DFT results

InGaTe2 (I222), -4.5% biaxial strain parallel to (001)
functional: DFT-PBE
lattice parameter a: 6.691 Å
b-axis lattice constant: 8.020 Å
c: 8.920 Å
density ρ: 6.101 g cm⁻³
average distance from each atom to its closest neighbor: 2.860 Å
distance from tellurium to the closest atom in its first coordination shell: 2.673 Å

HgV3O7 (R-3)
functional: PBE+U
lattice parameter a: 7.879 Å
c: 16.71 Å

ZrPtS4 (P2/m), -1.5% uniaxial strain along [010]
functional: PBE+D3(BJ)
lattice parameter a: 5.638 Å
b-axis lattice constant: 3.554 Å
c: 5.851 Å
density ρ: 5.877 g cm⁻³
average distance from each atom to its closest neighbor: 2.448 Å
distance from zirconium to the closest atom in its first coordination shell: 2.545 Å

MnP-type NiSi (Pnma), -1% biaxial strain in the (001) plane
functional: DFT-PBE
lattice parameter a: 5.145 Å
b-axis lattice constant: 3.305 Å
c: 5.688 Å
density ρ: 5.960 g cm⁻³
average distance from each atom to its closest neighbor: 2.280 Å
distance from nickel to the closest atom in its first coordination shell: 2.280 Å
experiment: NiSi (orthorhombic Pnma): a = 5.178, b = 3.331 Å (Pnma setting, powder XRD, on the paper's own axes); unstrained NiSi (B31 (MnP type), Pnma): density 5.86 g/cm³